Computed values

Calculations on GdPt intermetallic (Pnma, orthorhombic) with DFT (r2SCAN) yield a formation energy from the elements of -1.28 eV/atom. Experimentally, it has a formation enthalpy of -218.6 kJ/mol (powder, direct synthesis calorimetry). Calculations on Ca2Pd5Au2In (P4/mbm) with DFT (r2SCAN) yield a formation energy from the elements of -0.61 eV/atom. Calculations on Nb<sub>2</sub>Rh<sub>9</sub>Pd intermetallic (P4/mmm, tetragonal) with DFT (r2SCAN) yield a formation energy from the elements of -0.36 eV/atom. With DFT (r2SCAN), we obtain for Ba<sub>2</sub>Pt<sub>3</sub>AuIn<sub>4</sub> intermetallic (P-4m2, tetragonal) a formation energy from the elements of -0.76 eV/atom.